DFT results

compound & symmetry & theory & volume [Å³/atom] & lab value \\
\hline
Pb$_{7}$La$_{3}$ & Cmmm, No. 65 & r2SCAN & 30.9 & - \\
face-centered cubic Pd & - & PBE & 15.3 & volume = 14.75 Å³/atom (diffraction) \\
Au2BrCl & I41md & r2SCAN & 27.6 & - \\
Co3PdSi4 & R3 & PET-OMat-S (machine-learned potential) & 11.7 & - \\